crystal, space group, method, volume [Å³ per atom], experiment
monoclinic CdGeS3Se3Sn4, "P2/m, monoclinic", PBE, 25.6, -
tetragonal CdS3Zn2, "I-4m2, tetragonal", Stillinger-Weber (force field), 21.3, -
rutile O2V, -, PBEsol, 9.6, volume 9.77 Å³/atom (diffraction)
monoclinic CoGe2Ir, "P21, monoclinic", PBEsol, 13.4, -
scheelite-type INaO4, -, PET-MAD-S 1.6 (machine-learned potential), 13.9, volume 14.18 Å³/atom (diffraction)
cubic AsIn, "F-43m, cubic", LDA, 27.8, volume 27.79 Å³/atom (diffraction)
CeCuBi, F-43m, PBE, 25.7, -
hexagonal BGaSiTi6, "P-6, hexagonal", r²SCAN, 14.9, -